- Al2ScSi (I4/mmm, tetragonal): PBEsol (remark: without LO-TO splitting) highest zone-center phonon frequency 348 cm⁻¹
- 1T-hafnium disulfide (P-3m1, trigonal), at 4 GPa: evGW0@PBEsol theoretical band gap 1.64 eV [measured: HfS2 (P-3m1) at ambient pressure: band gap = 2.06 eV (20 K, transmittance and thermoreflectance)]
- InPdSr (C2/m, monoclinic): r²SCAN volume 25.8 Å³ per atom
- Ti4S2Se5Te (P3m1, trigonal): rVV10 formation energy -1.12 eV per atom
- ZnMgSSe (R3m, rhombohedral), -1.5% biaxial strain in the (10-10) plane: HSE06 theoretical band gap 2.73 eV
- ordered Zr0.5Ti0.5Fe (P4/mmm, tetragonal): rMS-RPBEl (remark: doubtful) mean Fermi velocity 3.437 10⁵ m/s
- FeN (iron mononitride) (I4/mmm, tetragonal): PBEsol+SOC density of states within about 0.4 eV of the Fermi level 1.152 states/eV per atom, largest spin moment on one atom 1.949 μB, largest orbital moment on one atom, in size 0.039 μB
- Ru2LaGeP (I4mm, tetragonal), +2% biaxial strain in the (001) plane, other dimensions held: SevenNet-0 (machine-learned potential) lowest optical phonon at the zone centre (negative if imaginary) 53.14 cm⁻¹
- Pt2TiMg (P4/mmm, tetragonal): PBEsol+DMFT largest lasting moment of a d shell in the paramagnet 0.285 μB, largest instantaneous moment of a d shell 1.609 μB, mass enhancement of the quasiparticles 1.257
- AlGa3P3Sb (R3m, rhombohedral): PBEsol elastic constant C33 147.0 GPa, elastic constant C44 38.74 GPa, highest zone-centre vibration of the computed cell 402.9 cm⁻¹, Poisson's ratio (Hill average) 0.254, Vickers hardness (empirical estimate) 6.600 GPa, longitudinal speed of sound in a polycrystal 5.598 km/s
- fergusonite lanthanum niobate (C2/c, monoclinic), +1% biaxial strain in the (010) plane: r²SCAN (remark: without LO-TO splitting) highest zone-center phonon frequency 798 cm⁻¹ [measured: LaNbO4 (C2/c): highest zone-centre phonon = 803 cm⁻¹ (at room temperature, by Raman spectroscopy, on a polycrystal)]
- HgCd2S2Te (Imm2, orthorhombic): HSE06 (remark: without LO-TO splitting) highest zone-center phonon frequency 272 cm⁻¹
- ZnPb7Te8 (Pmmm, orthorhombic): PBEsol formation energy -0.32 eV per atom
- ZrBaN2 (P4/nmm, tetragonal): PBEsol (remark: without LO-TO splitting) highest zone-center phonon frequency 703 cm⁻¹
- SrGeV2O8 (P-3, trigonal): PBEsol (remark: doubtful) mean electron effective mass 3.35 electron masses
- BaCaCdSe3 (Cmcm): PBEsol static dielectric constant 14.4
- LaLu2Cu (P4mm): HSE12s lowest optical phonon at the zone centre (negative if imaginary) 60.53 cm⁻¹
- Mg3BeSe2Te2 (R3m): PET-OMat-S+D3(BJ) (machine-learned potential) shear modulus (Hill average) 17.88 GPa, Young's modulus (Hill average) 47.61 GPa, elastic constant C11 73.12 GPa, elastic constant C12 32.61 GPa, elastic constant C13 30.94 GPa, elastic constant C33 89.76 GPa
- B2 cesium auride: SCAN volume 38.6 Å³ per atom [measured: volume = 38.60 Å³/atom (293 K, diffraction)]
- SnRu2Ti (Fm-3m, cubic), on the lattice of ZrRu2Sn: PBEsol density of states within about 0.2 eV of the Fermi level 0.204 states/eV per atom, mean Fermi velocity 1.874 10⁵ m/s
- AsTe2 (C2/m, monoclinic), +4.5% shear strain between [001] and [010]: PET-OMat-S (machine-learned potential) (remark: without LO-TO splitting) highest zone-center phonon frequency 207 cm⁻¹
- Mg4S2SeTe (Amm2, orthorhombic): MS-PBEl volume 26.7 Å³ per atom
- Sn3Ti2C5 (P3m1, trigonal): PBEsol elastic Debye temperature 476.7 K
- CoLaBaO4 (I4mm, tetragonal): PBEsol volume 13.7 Å³ per atom
- CdI2-type silicon disulfide (P-3m1, trigonal), +3.6% shear strain between [11-20] and [0001]: LDA energy relative to the unstrained cell 0.862 meV/atom, shear stress 0.430 GPa
- AgZnAu4Cd2Ba2 (C222, orthorhombic): LDA (remark: doubtful) density of states within about 0.2 eV of the Fermi level 0.395 states/eV per atom
- IrZnF6 (R-3, rhombohedral): r²SCAN net magnetic moment 0.12 μB per atom
- ZrPtGa5 (P4/mmm): LDA formation energy -0.52 eV per atom
- SnMgSSe (C2/m, monoclinic): HISS highest zone-centre vibration of the computed cell 360.4 cm⁻¹
- TiZrHfBa3O9 (P3m1, trigonal): PBEsol volume 13.8 Å³ per atom
- HgCN2 (mercury(II) cyanamide) (I-42d, tetragonal): PET-OMat-S (machine-learned potential) volume 17.6 Å³ per atom [measured: HgCN2 (P21/c): volume = 15.25 Å³/atom (diffraction)]
- RuCo3GeSi3 (R3, rhombohedral): PET-OMat-S (machine-learned potential) (remark: without LO-TO splitting) highest zone-center phonon frequency 403 cm⁻¹